First-principles data

AlGaNAs (space group P3m1)
functional: PET-OMat-S (machine-learned potential)
enthalpy of formation: -0.35 eV atom⁻¹

Al₂CoRu (space group Fm3̄m)
functional: PET-OMat-S (machine-learned potential)
enthalpy of formation: -0.63 eV atom⁻¹

Cu₃CTe (space group Pmmm)
functional: PBE
enthalpy of formation: 0.53 eV atom⁻¹

Pt₂SnTaS₈ (space group P2/m)
functional: r2SCAN+D3(BJ)
enthalpy of formation: -0.62 eV atom⁻¹

Li2CuS2 (space group I-4)
functional: PBE+D3(BJ)
remark: doubtful: it includes the strain energy of another functional's geometry
enthalpy of formation: -0.84 eV atom⁻¹

HfSi₃C₂Ge₂ (space group P3m1)
functional: rev-vdW-DF2
enthalpy of formation: 0.06 eV atom⁻¹

NbFeS₄ (space group P6̄m2), ferromagnetically ordered
functional: PBE
remark: doubtful: it includes the strain energy of another functional's geometry
enthalpy of formation: -0.63 eV atom⁻¹

InPt₂YP (space group P4/nmm)
functional: PBE
enthalpy of formation: -0.75 eV atom⁻¹

Hg4ZnSeTe4 (space group I-4)
functional: PBEsol
enthalpy of formation: -0.19 eV atom⁻¹

In2PSb (space group Pmm2)
functional: LDA
remark: doubtful: it includes the strain energy of another functional's geometry
enthalpy of formation: -0.08 eV atom⁻¹

Ga7P3Sb4 (space group Imm2)
functional: PBE
enthalpy of formation: -0.20 eV atom⁻¹

Ga2PAs (space group P3m1), P3m1 order with 17% unlike pairs
functional: r2SCAN+D3(BJ)
enthalpy of formation: -0.47 eV atom⁻¹

beta-Si3N4 (space group P63/m), started as P63/m
functional: SevenNet-l3i5 (machine-learned potential)
enthalpy of formation: -1.14 eV atom⁻¹
measured: formation enthalpy -1.226 eV/atom (powder, 298.15 K, fluorine combustion calorimetry)

ReTiNb₂ (space group P2/m)
functional: PBEsol
enthalpy of formation: -0.17 eV atom⁻¹

HfAl₂SrO₆ (space group R32)
functional: TPSS
remark: doubtful: it includes the strain energy of another functional's geometry
enthalpy of formation: -3.11 eV atom⁻¹

CuSe (space group P6₃/mmc), NiAs-type starting geometry
functional: rev-vdW-DF2
remark: doubtful: it includes the strain energy of another functional's geometry
enthalpy of formation: -0.08 eV atom⁻¹
measured: CuSe (α, P63/mmc): formation enthalpy -0.205 eV/atom (298.15 K, direct synthesis calorimetry)

ZrSi₅C₆ (space group P3m1)
functional: r²SCAN
remark: doubtful: it includes the strain energy of another functional's geometry
enthalpy of formation: -0.21 eV atom⁻¹

K4Br3Cl (space group Pm-3m)
functional: MS2
remark: doubtful: it includes the strain energy of another functional's geometry
enthalpy of formation: -1.94 eV atom⁻¹

Pb3C2Ge (space group P63mc)
functional: LDA
remark: doubtful: it includes the strain energy of another functional's geometry
enthalpy of formation: 1.22 eV atom⁻¹

Ta₂Bi₃N₃O₄ (space group I4̄m2)
functional: PBE
remark: doubtful: it includes the strain energy of another functional's geometry
enthalpy of formation: -0.96 eV atom⁻¹

NiPtCoFe (space group Pmmm)
functional: PBE
enthalpy of formation: -0.15 eV atom⁻¹

AlGaNP (space group P3m1)
functional: PBEsol
enthalpy of formation: -0.54 eV atom⁻¹

Fe₂Li₂PAs (space group P4mm)
functional: SevenNet-0 (machine-learned potential)
enthalpy of formation: -0.58 eV atom⁻¹

2H-MnBaO₃ (space group P6₃/mmc)
functional: PBEsol
remark: not the ground state
enthalpy of formation: -2.35 eV atom⁻¹

GaAg₄Cu₂Si (space group R3̄m)
functional: PBE
enthalpy of formation: 0.11 eV atom⁻¹

NbInBa₂O₆ (space group P4/mmm)
functional: r2SCAN+rVV10
enthalpy of formation: -2.91 eV atom⁻¹

FeAg₂NaO₃ (space group P4₂/mnm)
functional: PBE+U
enthalpy of formation: -0.97 eV atom⁻¹

hexagonal LiZnSb (space group P63mc)
functional: PBEsol
enthalpy of formation: -0.37 eV atom⁻¹

SiPb (space group I4̄m2)
functional: PET-OMat-S (machine-learned potential)
enthalpy of formation: 0.57 eV atom⁻¹

K₃HI₂ (space group P4/mmm)
functional: PET-OMat-S+D3(BJ) (machine-learned potential)
enthalpy of formation: -1.13 eV atom⁻¹

Tl₂Ru (space group I4₁/amd)
functional: PBEsol
remark: doubtful: it includes the strain energy of another functional's geometry
enthalpy of formation: 0.58 eV atom⁻¹

Sr2ZrTiO6 (space group P4mm)
functional: PBEsol
remark: doubtful: it includes the strain energy of another functional's geometry
enthalpy of formation: -3.27 eV atom⁻¹